{"compound": "rhombohedral Sb2Te3", "space_group": "R-3m, rhombohedral", "method": "r2SCAN+D4", "shear modulus [GPa]": 19, "Young's modulus [GPa]": 46, "experiment": "shear modulus 18 GPa (polycrystal, 300 K, resonant ultrasound), Young's modulus 45 GPa (polycrystal, 300 K, resonant ultrasound)"}
{"compound": "MgB2O4", "space_group": "Pbcn", "method": "r2SCAN+rVV10", "shear modulus [GPa]": 26, "Young's modulus [GPa]": 71}
{"compound": "SrNb2O4", "space_group": "Pbcm, orthorhombic", "method": "r2SCAN", "shear modulus [GPa]": 80, "Young's modulus [GPa]": 207}
{"compound": "ZnAl2GeN4", "space_group": "Pmn21, orthorhombic", "method": "r2SCAN", "shear modulus [GPa]": 117, "Young's modulus [GPa]": 294}
{"compound": "ScPt7Si2", "space_group": "I4/mmm, tetragonal", "method": "r2SCAN", "shear modulus [GPa]": 82, "Young's modulus [GPa]": 218}
{"compound": "olivine-type Ca2GeO4", "method": "r2SCAN", "shear modulus [GPa]": 48, "Young's modulus [GPa]": 123}
{"compound": "TiAsTe", "space_group": "Immm, orthorhombic", "method": "r2SCAN+rVV10", "shear modulus [GPa]": 73, "Young's modulus [GPa]": 173}
{"compound": "SiP", "space_group": "P63/mmc", "method": "r2SCAN", "shear modulus [GPa]": 25, "Young's modulus [GPa]": 59}
{"compound": "LiAlTiO4", "space_group": "P4322, tetragonal", "method": "r2SCAN", "shear modulus [GPa]": 92, "Young's modulus [GPa]": 230}
{"compound": "WRu2Zn", "space_group": "Fm-3m", "method": "r2SCAN", "shear modulus [GPa]": 128, "Young's modulus [GPa]": 334}
{"compound": "BaZr(BO3)2", "space_group": "R-3c", "method": "r2SCAN+rVV10", "shear modulus [GPa]": 35, "Young's modulus [GPa]": 94}
{"compound": "ScFeAl", "space_group": "Amm2, orthorhombic", "method": "r2SCAN", "shear modulus [GPa]": 70, "Young's modulus [GPa]": 170}